Q: What does DFT (LDA) give for AlLuO3 (space group R3c)?
A: The computed E_g (direct) is 5.279 eV.

Task: estimate the DFT-PBEsol result for ordered PdGe0.5Si0.5 (space group P2_1) (lattice fixed to that of Ni2GeSi).
Answer: average nearest-neighbor distance 2.403 Å and mean bond length between the Pd site and its 13 nearest neighbours 2.620 Å

Q: What does rev-vdW-DF2 give for HfO3Sr (space group Imma)?
A: The m_e* is 0.55 m₀.

Task: estimate the DFT (r2SCAN) result for PtIn2 (space group Fm-3m).
Answer: elastic constant C44 33.16 GPa

Task: estimate the DFT-PBEsol result for CuF6K2W (space group Fm-3m).
Answer: highest spin magnetic moment among all atomic sites 2.316 μB

Task: estimate the DFT-PBE result for chalcopyrite ZnGeAs2 (space group I-42d) (-3% uniaxial strain along [001]).
Answer: average strain perpendicular to the loading direction 0.991 %

Q: What does DFT (LDA) give for BC2N (space group Pmm2)?
A: The average volume per atom is 6 Å³/atom.

Task: estimate the PET-OMat-S (machine-learned potential) result for ordered Hg0.5Zn0.5Se (space group P6_3mc).
Answer: heat of formation -0.4 eV atom⁻¹

Q: What does DFT-PBEsol give for ordered Ge0.5Si0.5C (space group P6_3mc)?
A: The softest optical mode frequency at q = 0 (negative if unstable) is 120.8 1/cm.

Q: What does DFT-PBE give for AgW3 (space group P2/m) (at p = 7.5 GPa)?
A: The average volume per atom is 16 Å³/atom.

Task: estimate the PET-OMAD-S (machine-learned potential) result for O3W (space group Cmcm) ((010) biaxial strain, ε = +2.4%).
Answer: E(ε) − E(0) 15.95 meV/atom and mean biaxial stress (tension positive) 7.571 GPa

Task: estimate the SevenNet-0 (machine-learned potential) result for B2FeNi (space group Amm2).
Answer: average volume per atom 8 Å³/atom

Q: What does DFT-PBEsol give for B3In2N5 (space group C2)?
A: The mean bond length between the In site and its 4 nearest neighbours is 2.219 Å.

Task: estimate the DFT-PBE result for AlTl3 (space group P4/mmm).
Answer: heat of formation 0.1 eV atom⁻¹

Experiment gives unstrained AlAsO4 (P3121) a volume of 13.68 Å³/atom (diffraction).
Task: estimate the MACE-MPA-0+D3(BJ) (machine-learned potential) result for AlAsO4 (space group I-4) ((001) biaxial strain, ε = -0.8%).
Answer: average volume per atom 16 Å³/atom

Q: What does PBE0 give for ordered AlP0.75As0.25 (space group I-42m)?
A: The computed energy gap is 2.8 eV.